Within DFT-r2SCAN, BePb3S4 (I-42m) is found to have a density of 5.472 g/cm³, a mean distance to the nearest neighbour of 2.418 Å, a lattice constant a of 6.204 Å, a lattice constant c of 11.97 Å and a mean distance from the Pb site to its 4 nearest neighbours of 2.863 Å. GdSbO4 (P2/c) was studied in SCAN+rVV10, where its net moment equals 1.17 μB/atom. Within WC, β-Nb2C (#162) is found to have a density of states within about 0.2 eV of the Fermi level of 0.445 states/eV per atom. Within HISS, orthorhombic ordered Hg0.6Zn0.4S0.4Te0.6 (#44) is found to have a theoretical smallest direct gap of 0.852 eV. Within RPA@r2SCAN, CoSi2 (C2/m) is found to have an energy relative to the I4/mcm structure of -2.75 meV/atom. Tl4IrS4 (C2/m) was studied in PBEsol+SOC, where its density of states within about 0.2 eV of the Fermi level equals 0.451 states/eV per atom. trigonal Ba3Nb2TiO9 (#164) was studied in DFT-r2SCAN, where its volume equals 13.5 Å³/atom. Within DFT-PBEsol, tetragonal Fe2Ni9Si (#123) is found to have a net moment of 0.81 μB/atom. tetragonal Ti4CrCN4 (#107) was studied in DFT-PBEsol, where its volume equals 9.3 Å³/atom. monoclinic In2BNP2 (#8) was studied in DFT-PBEsol, where its energy of formation equals -0.10 eV/atom. Within DFT-r2SCAN, rhombohedral Mg2Zn5S4Se3 (#160) is found to have a hole mass (harmonic mean over directions) of 0.453 m_e. hexagonal WV2S4Se2 (#187) was studied in PBEsol+DMFT, where its largest lasting moment of a d shell in the paramagnet equals 0.509 μB, its largest instantaneous moment of a d shell equals 1.817 μB and its mass enhancement of the quasiparticles equals 1.478. Within DFT-r2SCAN, hexagonal Fe5Si (#189) (ε_biax = +1% in the (0001) plane) is found to have a net moment of 2.18 μB/atom. Within DFT-PBEsol, trigonal Ta2W3Mo4 (#164) is found to have a lattice constant a of 4.467 Å, a lattice constant c of 8.269 Å, a density of 15.07 g/cm³ and a mean distance to the nearest neighbour of 2.715 Å. CO2 (Fm-3m) was studied in N12-SX (remark: doubtful: it includes the strain energy of another functional's geometry), where its energy relative to the Pa-3 structure equals 4227 meV/atom. Within rev-vdW-DF2, monoclinic PdCrTe4 (#10) is found to have an energy of formation of -0.22 eV/atom. Within DFT-PBEsol, Cs2RbHg12As9 (Cmmm) is found to have a density of states within about 0.4 eV of the Fermi level of 0.363 states/eV per atom. Within HSE06+D3, triclinic C22H12S4 (#2) (pressurized to 3 GPa) is found to have a longest distance from S to its first shell of neighbours of 1.733 Å and a change in volume of -14.38 %. monoclinic ZrMnO4 (#14) was studied in MACE-MPA-0 (machine-learned potential), where its bulk modulus equals 154 GPa. Within DFT-PBEsol, rhombohedral Hf2CrMn3 (#166) (ε_biax = -1.2% in the (10-10) plane) is found to have a volume of 13.7 Å³/atom. Within MACE-MPA-0 (machine-learned potential), tetragonal Mn2Fe3Pt5 (#123) (remark: not the ground state) is found to have an elastic constant C44 of 112.0 GPa, a Poisson's ratio (Hill average) of 0.317, a longitudinal speed of sound in a polycrystal of 4.633 km/s, a transverse speed of sound in a polycrystal of 2.400 km/s and an elastic Debye temperature of 328.9 K. Within DFT-HSE06, monoclinic In2HfBr2I4 (#12) (ε_biax = -1.5% in the (100) plane) is found to have a theoretical smallest direct gap of 2.894 eV, a hole mass (harmonic mean over directions) of 0.752 m_e, an energy relative to the unstrained cell of 1.077 meV/atom and a mean in-plane stress, positive in tension of -0.297 GPa. Within r2SCAN+D3(BJ), monoclinic S (#14) (pressurized to 2 GPa) is found to have a change in volume of -10.75 %. Within DFT-r2SCAN, scheelite-type BaWO4 (-3.6% strain applied along the [001] axis) is found to have an energy relative to the unstrained cell of 4.564 meV/atom and a uniaxial stress, positive in tension of -2.224 GPa. Within DFT-r2SCAN, tetragonal ScMnPt2 (#123) (-3.6% biaxial strain in (001), no Poisson relaxation) is found to have a density of states within about 0.2 eV of the Fermi level of 0.235 states/eV per atom, a mean Fermi velocity of 6.471 10⁵ m/s, a spin polarisation near the Fermi level of -75.73 % and a largest spin moment on one atom of 3.862 μB. Within MACE-MPA-0 (machine-learned potential), InAl5As5Sb (Cm) is found to have an elastic Debye temperature of 303.2 K. Cr3Si-type Nb3Sb (+1% strain applied along the [001] axis) was studied in DFT-PBEsol, where its volume equals 18.0 Å³/atom. Experiment gives unstrained Nb3Sb (Pm-3n) a volume of 18.19 Å³/atom (diffraction). Within rev-vdW-DF2, Ag2TeCl6 (R-3) (-0.5% biaxial strain in the (11-20) plane) is found to have a volume of 25.2 Å³/atom. Within CHGNet 0.3.0 (machine-learned potential), AlO (Imm2) (remark: doubtful: it relaxed to a cell whose proportions differ from the given one's by over 8%) is found to have a volume of 15.0 Å³/atom. Within DFT-HSE06, Y2FeNiGe4 (Amm2) is found to have a bulk modulus of 113 GPa. tetragonal ordered ScHf2.5Zr0.5N4 (#139) (pressurized to 4 GPa) was studied in DFT-r2SCAN, where its density of states within about 0.4 eV of the Fermi level equals 0.273 states/eV per atom. tetragonal Y3PdZn2 (#123) (+1.2% strain applied along the [001] axis) was studied in TM, where its density of states within about 0.2 eV of the Fermi level equals 0.721 states/eV per atom.